First-principles data

rSCAN predicts that the (110) face of fluorite-type platinum dialuminide (Fm-3m) (d$_{slab}$ = 16.8 Å) has a mean density of states in a window of roughly ±0.2 eV centred on E$_F$ of 0.433 states/eV per atom.

In the lab, NaF (Fm-3m) shows a band gap of 11.5 eV. HSE06@PBE gives rock-salt NaF (Fm-3m) a calculated largest energy gap near the Fermi level of 8.254 eV and a calculated HOMO-LUMO energy gap ΔE$_{HL}$ of 8.254 eV.

PET-MAD-S 1.6+D3(BJ) (machine-learned potential) predicts that ordered Al$_{0.25}$Ga$_{0.75}$P$_{0.5}$As$_{0.5}$ (Fmm2) has a heat of formation of -0.52 eV atom⁻¹.

DFT (PBEsol) predicts that CoHfNiSi$_2$ (I-4m2) has a mean density of states in a window of roughly ±0.2 eV centred on E$_F$ of 0.743 states/eV per atom.